KNaSi2O5 (P21/c): calculated and measured properties

### Volume
| source | value | notes |
|---|---|---|
| r²SCAN+rVV10 | 13.25 Å³/atom | calculated |
| r2SCAN | 13.54 Å³/atom | calculated |
| expt. | 14.52 Å³/atom | diffraction |